First-principles data

When orthorhombic Pt2GaSb (Pmn21, orthorhombic) is calculated with vdW-DF-cx (remark: doubtful: it includes the strain energy of another functional's geometry), the formation energy is -0.41 eV/atom.

We ran GGA-PBE on Pb2ZrTiO6 (R3m) (remark: doubtful) and found that its shortest distance from Pb to another atom is 2.472 Å.

When LiNbNCl (P-6m2) (+2.4% biaxial strain in the (0001) plane) is calculated with optB86b-vdW, the density of states within about 0.2 eV of the Fermi level is 0.557 states/eV per atom.

When rhombohedral PdAu (R-3m, rhombohedral) (-1.2% axial strain in the [1-100] direction) is calculated with GGA-PBE, the volume is 16.7 Å³/atom.

Measurements on GaP (F-43m) find an electronic permittivity of 9.11 (300 K) and a refractive index of 3.2 (sphalerite). When GaP is calculated with DFT-LDA, the mean electronic relative permittivity is 10.58, the long-wavelength refractive index (mean over directions) is 3.253 and the birefringence (extraordinary less ordinary index) is 0.000.

When rhombohedral Sb2Se2Te (R-3m, rhombohedral) is calculated with GW (G0W0@PBE), the calculated smallest direct gap is 0.315 eV.

As measured, HfO2 (monoclinic, P21/c) has a smallest direct gap of 5.61 eV (powder, 300 K, diffuse reflectance). When anatase HfO2 (I41/amd) is calculated with GW (G0W0@PBEsol), the calculated smallest direct gap is 6.803 eV.

In experiments on PdSi (Pnma), the density is 7.69 g/cm³. When hexagonal PdSi (P63/mmc, hexagonal) is calculated with GGA-PBE, the density is 7.010 g/cm³, the mean distance to the nearest neighbour is 2.518 Å, the lattice constant a is 3.634 Å, the lattice constant c is 5.574 Å and the shortest distance from Pd to another atom is 2.518 Å.

When tetragonal RbSr3AsSe2 (P4/mmm, tetragonal) ((001) biaxial strain, ε = -3%) is calculated with vdW-DF-cx, the volume is 34.0 Å³/atom.

When GeSiO4 (Cmmm) (on the lattice of SnSiO4) is calculated with GGA-PBEsol (remark: doubtful), the mean electronic relative permittivity is 4.673 and the long-wavelength refractive index (mean over directions) is 2.162.

When rhombohedral GaAlAsSb (R3m, rhombohedral) ((10-10) biaxial strain, ε = -2%) is calculated with HSE06@PBE, the calculated band gap is 0.96 eV.

We ran r²SCAN on tetragonal WS3 (P-421m, tetragonal) (remark: doubtful: it includes the strain energy of another functional's geometry) and found that its energy relative to the P6/mmm structure is -216.9 meV/atom.

When tetragonal HfZr3O8 (P-4m2, tetragonal) (+1.2% axial strain in the [001] direction) is calculated with GGA-PBE, the volume is 11.6 Å³/atom.

When trigonal NbWS3Se (P3m1, trigonal) ((0001) in-plane biaxial strain of -2.4%, no out-of-plane cell relaxation) is calculated with PBE+D3(BJ), the density of states within about 0.2 eV of the Fermi level is 0.433 states/eV per atom.

When trigonal BaSb2O6 (P-31m, trigonal) is calculated with GLLB-SC, the mean electron effective mass is 0.52 m_e.

We ran PW91 on trigonal GeSi2 (P3m1, trigonal) and found that its lowest optical phonon at the zone centre (negative if imaginary) is 72.54 cm⁻¹.

When trigonal HfZrS4 (P-3m1, trigonal) (at a pressure of 4 GPa) is calculated with DFT-LDA (remark: doubtful: the gap is so narrow that the bands may be crossed or inverted), the calculated smallest direct gap is 1.032 eV.

We ran GGA-PBE on tetragonal ZrTiSe4 (P-4m2, tetragonal) (remark: doubtful: so small a gap may close between the k-points) and found that its calculated band gap is 0.02 eV.

We ran GGA-PBE on cubic Ta4C3N (Pm-3m, cubic) and found that its density is 14.44 g/cm³, its mean distance to the nearest neighbour is 2.232 Å, its lattice constant a is 4.464 Å and its mean distance from the Ta site to its 6 nearest neighbours is 2.232 Å.

We ran PBE+D3(BJ) on SnZnO2 (P4mm) (remark: doubtful) and found that its mean electron effective mass is 0.32 m_e.

When tetragonal LuScO2Br2 (P4mm, tetragonal) ((001) in-plane biaxial strain of -3.6%, no out-of-plane cell relaxation) is calculated with PBE+D3(BJ), the energy relative to the unstrained cell is 34.37 meV/atom and the mean in-plane stress, positive in tension is -8.783 GPa.

When orthorhombic VW2NbS8 (Pmm2, orthorhombic) ((010) biaxial strain, ε = +0.75%) is calculated with PBE+D3(BJ), the lattice constant a is 3.212 Å, the lattice constant b is 11.85 Å, the lattice constant c is 5.573 Å, the density is 6.011 g/cm³, the mean distance to the nearest neighbour is 2.395 Å and the shortest distance from V to its first shell of neighbours is 2.358 Å.

We ran AM05 on tetragonal Ba2TiZrO6 (P4/mmm, tetragonal) and found that its volume is 13.6 Å³/atom.

When cubic Cu7Ni (Fm-3m, cubic) is calculated with GFN1-xTB (tight binding), the shear modulus (Hill average) is 18.46 GPa, the Young's modulus (Hill average) is 51.15 GPa, the elastic constant C11 is 90.01 GPa, the elastic constant C12 is 66.95 GPa, the elastic constant C44 is 25.30 GPa and the Poisson's ratio (Hill average) is 0.386.